[PBE] CaCl2 (space group #225): direction-averaged hole mass m_h (harmonic mean) = 0.983 mₑ
[PBE] Ta2WMo2C5 (space group #156), +3% equibiaxial strain in (0001): electronic density of states near the Fermi level (within about 0.2 eV) = 0.421 states/eV per atom
[LDA] Ge3Si3N8 (space group #174): calculated bandgap energy = 3.4 eV
[PBE] BaCaTi2O6 (space group #99), constrained to the BaSrTi2O6 lattice: mean NN distance = 2.059 angstrom, average distance from the Ca site to its 12 nearest neighbors = 2.792 angstrom
[rigid-ion Morse (force field)] ScAlO3 (space group #155), -1% equibiaxial strain in (0001): mean atomic volume = 10 Å3/atom [measured: unstrained ScAlO3 (Pnma): volume 9.30 Å³/atom (283 K, diffraction)]
[PBEsol] γ-Zn3P2O8 (space group P21/c), +2% uniaxial strain along [010], other dimensions held (remark: doubtful): direction-averaged hole mass m_h (harmonic mean) = 2.323 mₑ
[PBEsol] Al3V3N8 (space group Pm): lattice constant a = 7.568 angstrom, b lattice parameter = 3.156 angstrom, c = 7.895 angstrom, theoretical density = 3.411 g/cc, mean NN distance = 1.806 angstrom, angle β between the conventional lattice vectors a and c = 116.8 degrees
[LDA] FeNbTe4 (space group #10): electronic density of states near the Fermi level (within about 0.2 eV) = 0.634 states/eV per atom, spin polarization near the Fermi level = -24.80 %, largest single-site spin moment (m_max) = 0.988 μ_B
[SevenNet-l3i5 (machine-learned potential)] CdFeO2 (space group #123): C44 = 16.02 GPa, isotropic Poisson ratio (VRH) = 0.372, polycrystalline longitudinal elastic wave velocity v_l = 5.274 km s⁻¹, polycrystalline shear wave velocity = 2.377 km s⁻¹, θ_D^el = 344.3 K
[MACE-MPA-0 (machine-learned potential)] CrCoF2Cl2 (space group #65): lowest optical phonon frequency at Γ (imaginary shown as negative) = 107.3 cm-1
[r²SCAN+D3(BJ)] Na4SeSO8 (space group #22), -1.2% uniaxial deformation along [100]: calculated bandgap energy = 4.7 eV
[PBEsol] Sb2AsPO8, 2D sheet: CBM effective mass = 0.71 mₑ
[PBE] GeSnO4 (space group #14), +0.8% equibiaxial strain in (001): lattice constant a = 5.583 angstrom, b lattice parameter = 4.729 angstrom, c = 5.538 angstrom, theoretical density = 6.296 g/cc, mean NN distance = 1.935 angstrom, minimum distance from Sn to its nearest neighbors = 2.055 angstrom
[LDA] ZnSiN2 (space group #160), -2.4% equibiaxial strain in (0001): mean atomic volume = 10 Å3/atom
[PBEsol] TaNbO4 (space group #65): lowest optical phonon frequency at Γ (imaginary shown as negative) = 102.9 cm-1
[PBE] Zn2As2O7 (space group #12): mean atomic volume = 13 Å3/atom [measured: Zn2As2O7 (C2/c): volume 12.13 Å³/atom (240 K, diffraction)]